Ba2AgSb (space group No. 225)
functional: HSE06 hybrid DFT
calculated band gap Eg: 0.50 eV

ThSi2 (space group P6/mmm)
functional: isotropic Eliashberg theory in r2SCAN
isotropic Eliashberg Tc (r2SCAN): 0.5 K
measured: superconducting temperature = 2.4 K (β)

LiBaAgS2 (space group No. 156)
functional: r2SCAN+rVV10
cell volume per atom: 23.1 Å^3/atom

Ti3B4 (space group No. 71)
functional: PBEsol, fully quasi-harmonic
mean linear thermal expansion coefficient at 300 K (full QHA, PBEsol): 5.5 ppm/K

IrBrCl2 (space group No. 12)
functional: r2SCAN meta-GGA
high-frequency dielectric constant ε∞: 4.93

YSnP2 (space group R-3m)
functional: r2SCAN meta-GGA
formation energy: -0.75 eV per atom

CaPd3Be (space group No. 221)
functional: r2SCAN meta-GGA
cell volume per atom: 16.1 Å^3/atom

YbMg4S5 (space group R-3m)
functional: HSE06 hybrid DFT
calculated band gap Eg: 1.94 eV

Rh2Ga9 (space group Pc)
functional: r2SCAN meta-GGA
cell volume per atom: 16.3 Å^3/atom
measured: volume = 16.40 Å³/atom (diffraction)

ordered HgIn2Se0.5S3.5 (space group No. 160)
functional: the Wannier-Mott model (on r2SCAN's masses and permittivity)
Wannier-Mott exciton radius: 60.9 angstrom
exciton binding energy in the hydrogenic Wannier model: 0.015 eV

SrTc2P2 (space group No. 139)
functional: isotropic Eliashberg theory in PBEsol
Tc (isotropic Migdal–Eliashberg): 3.0 K

Ti2TlC (space group P63/mmc)
functional: r2SCAN meta-GGA
cell volume per atom: 15.3 Å^3/atom

RbBiF6 (space group R-3)
functional: HSE06 hybrid DFT
calculated band gap Eg: 5.32 eV

Cs2RbSbO3 (space group No. 198)
functional: G0W0 from r2SCAN (with r2SCAN's spin-orbit coupling added)
calculated lowest direct G₀W₀ quasiparticle gap including SOC: 5.33 eV
calculated energy of the minimum direct gap above Eg in G₀W₀ with SO coupling: 0.01 eV

lithium tetrabromogallate (LiGaBr4) (space group No. 14)
functional: r2SCAN+rVV10
mean effective mass m* of the heavier charge carrier: 4.49 m0
⟨m*⟩(heavier carrier)/⟨m*⟩(lighter carrier): 7.30

Sc2TcAu (space group No. 225), wavelength: 633, thickness: 10
functional: r2SCAN meta-GGA
lowest plasma energy Ep over electric-field directions: 4.12 eV
reflectance at 633 nm: 51 %
LSPR quality factor −ε′/ε″ (λ = 633 nm): 0.07
color coordinate L*: 76
red–green coordinate a*: 0.00
CIE b*: 3

ThPtSi (space group No. 109)
functional: r2SCAN meta-GGA
formation energy: -1.27 eV per atom

V4MoO13 (space group Pm)
functional: r2SCAN, of the electrons alone, at long wavelengths
refr. index: 2.281
double refraction: 0.507

LiGeBr3 (space group R-3), gap: G0W0, wavelength: 589, thickness: 500
functional: an independent-particle absorption spectrum (r2SCAN+rVV10, shifted to G0W0's gap)
calculated energy of the absorption threshold above the fundamental gap: 0.05 eV
refractive index at 589 nm: 2.18
birefringence at 589 nm: 0.004

magnesium orthogermanate (Mg2GeO4) (space group No. 62)
functional: r2SCAN meta-GGA
calculated band gap Eg: 4.36 eV
measured: Mg2GeO4 (spinel, Fd-3m): optical gap = 5.1 eV (film, spectroscopic ellipsometry)

La4Bi3Te (space group No. 221)
functional: r2SCAN meta-GGA
cell volume per atom: 36.2 Å^3/atom

LuI2Br (space group No. 2)
functional: r2SCAN+rVV10
largest principal effective mass of holes: 3.14 m0
energy separation between the highest and second-highest valence bands at the VBM k-point: 0.09 eV
smallest splitting between the lowest and next conduction bands near the conduction band minimum: 0.06 eV
smallest separation ΔE_min to the next band for near-edge hole states: 0.02 eV
mean effective mass m* of the heavier charge carrier: 1.86 m0
⟨m*⟩(heavier carrier)/⟨m*⟩(lighter carrier): 1.29

LiBiOF2 (space group P4/nmm)
functional: HSE06 hybrid DFT
calculated band gap Eg: 4.96 eV

ZrGa3SiTe (space group No. 129)
functional: r2SCAN meta-GGA
cell volume per atom: 20.5 Å^3/atom